First-principles data

In experiments on Sn (I41/amd), the volume is 27.06 Å³/atom (298 K, diffraction). revPBE predicts that elemental tin (Ia-3) has an atomic volume of 34.6 Å^3/atom.

PET-OMat-S (machine-learned potential) gives CrNb₂Si₆ (C222) an atomic volume of 13.9 Å^3/atom.

SevenNet-0 (machine-learned potential) gives GeNiPtSi (Pm) an atomic volume of 14.5 Å^3/atom.

Experimentally, unstrained Cu2Na2O6Te (C2/m) has a volume of 12.23 Å³/atom (200 K, diffraction). MACE-MPA-0 (machine-learned potential) predicts that Cu₂Na₂O₆Te (C2/m) (+1.5% uniaxial strain along [001]) has an atomic volume of 13.3 Å^3/atom.

PET-OMat-S (machine-learned potential) gives HfO₆Pb₂Zr (P4/mmm) (at 5 GPa) an atomic volume of 14.1 Å^3/atom.

optB86b-vdW predicts that AlB₃N₄ (P-6m2) (at 0.5 GPa) has an atomic volume of 10.5 Å^3/atom.

DFT-r2SCAN gives GdGe₂Ru₂ (I4/mmm) an atomic volume of 17.9 Å^3/atom.

DFT (LDA) predicts that GeSb₄SnTe₈ (R-3m) has an atomic volume of 30.5 Å^3/atom.

PBE+D3(BJ) predicts that As₃In₄P (P-4m2) has an atomic volume of 28.0 Å^3/atom.

PBE+D3(BJ) predicts that WMoSe3Te (P3m1) (-2.4% biaxial strain in the (0001) plane) has an atomic volume of 20.1 Å^3/atom.

DFT-PBEsol predicts that BaO₆PbTi₂ (I4mm) has an atomic volume of 12.7 Å^3/atom.

SevenNet-0 (machine-learned potential) predicts that C₂NbSi (P3m1) has an atomic volume of 12.3 Å^3/atom.